Computed values

- Na5LiBi2 [P4/mmm]: r2SCAN+rVV10 net moment 0.00 μB per atom
- α-TeI [P-1]: r2SCAN+rVV10, averaged at 300 K mean hole mass 1.85 mₑ
- Al3BeCa [I4mm]: r2SCAN meta-GGA net moment 0.00 μB per atom
- BiI2LuS2 [Pmmn]: r2SCAN+D4 density 5.60 g/cm³, energy above competing phases 47 meV/atom
- AlO3Rh [R-3]: r2SCAN meta-GGA electronic permittivity by r2SCAN 5.85
- La2C3 (dilanthanum tricarbide) [I4/mmm]: r2SCAN+rVV10 volume 16.8 Å³ per atom [experimental value: La2C3 (I-43d): volume = 17.14 Å³/atom (diffraction)]
- La4O4Se3 [Amm2]: r2SCAN meta-GGA static permittivity 23.6
- AlPCl8 [F-43m]: r2SCAN+D4 volume 28.8 Å³ per atom
- KMoO6V [Cc]: DFT (PBEsol) volume 14.7 Å³ per atom
- allabogdanite (diiron phosphide) [Pnma]: r2SCAN meta-GGA energy of formation -0.32 eV per atom [experimental value: Fe2P (P-62m): formation enthalpy = -39 kcal/mol (298 K)]
- Na2CaSiO4 (sodium calcium orthosilicate) [P2_13]: r2SCAN meta-GGA energy of formation -2.67 eV per atom
- BaF4O2U [I-4]: HSE06 hybrid DFT computed least direct gap 4.97 eV
- α-lithium metagallate [R-3m]: r2SCAN meta-GGA volume 8.8 Å³ per atom [experimental value: LiGaO2 (Pna21): volume = 10.75 Å³/atom (diffraction)]
- BPS4 [I222]: HSE06+D3 computed band gap 3.03 eV [experimental value: BPS4 (alloy, Ibam): band gap = 3.3 eV (UV-vis-NIR spectroscopy)]
- O2ScTl [Pmmn]: r2SCAN meta-GGA volume 16.7 Å³ per atom
- Li3AgS2 [Ibam]: r2SCAN+rVV10 mean electron mass 0.43 electron masses
- AlAs4CuSi2 [I-4], temperature: 300, carriers: holes, doping: 18: r2SCAN meta-GGA longitudinal modulus, as AMSET was given it 149 GPa
- Ta2O5 (tantalum(V) oxide) [Pmmn]: r2SCAN meta-GGA energy of formation -3.08 eV per atom [experimental value: Ta2O5 (phase not stated): formation enthalpy = -488.8 kcal/mol, or -3.028 eV/atom (298 K, combustion calorimetry)]
- ThSi2-type yttrium disilicide [I4_1/amd]: r2SCAN+rVV10 net moment 0.00 μB per atom
- In2LiMg [P4/mmm]: r2SCAN meta-GGA transmittance of daylight through a film 10 nm thick 27 %, contrast of the reflectance between polarisations at 250 nm 5 points
- F6NaRbSn [Pbcn]: r2SCAN meta-GGA electronic permittivity 2.00
- LuPt [Pm-3m]: DFT (PBEsol) volume 19.3 Å³ per atom
- BBeTa [P-6m2]: DFT (PBEsol) net moment 0.00 μB per atom
- BeF12Na24Te7 [P-43m]: r2SCAN meta-GGA volume 18.8 Å³ per atom
- B2O6S [C2]: r2SCAN+rVV10 (remark: without LO-TO splitting) top optical phonon 1502 cm⁻¹
- HoPd2Ge2 [P4/nmm]: PBEsol, at 300 K with vibrations volume at 300 K with vibrations by PBEsol 17.99 Å³ per atom [experimental value: HoPd2Ge2 (I4/mmm): volume = 17.78 Å³/atom (diffraction)]
- ZnGa2O4 (zinc gallium oxide) [Imma]: r2SCAN meta-GGA density 6.22 g/cm³, energy above competing phases 57 meV/atom, cohesive energy 4.60 eV/atom [experimental value: ZnGa2O4 (spinel, Fd-3m): density = 6.17 g/cm³ (single crystal)]
- MnPu2N3 [Immm]: r2SCAN meta-GGA largest atomic moment 3.99 μB, magnetisation 0.88 T, size of the spin polarisation at Fermi level 94 %, lead of parallel spins over the best other order -107 meV per magnetic atom
- Na2Li7As3 [P4/mmm]: r2SCAN meta-GGA electronic permittivity 7.01, lowest optical vibration at Γ -18 cm⁻¹, highest vibration at Γ, with the longitudinal shift 433 cm⁻¹
- Tc2Pt [R-3m]: DFT (PBE) net moment 0.00 μB per atom
- CrFe3H4O8 [R3m]: r2SCAN+rVV10 volume 9.1 Å³ per atom
- B7F6Y6 [Amm2]: r2SCAN+rVV10 density 4.76 g/cm³, energy above competing phases 39 meV/atom, cohesive energy 6.21 eV/atom, states at Fermi level 0.22 per eV per atom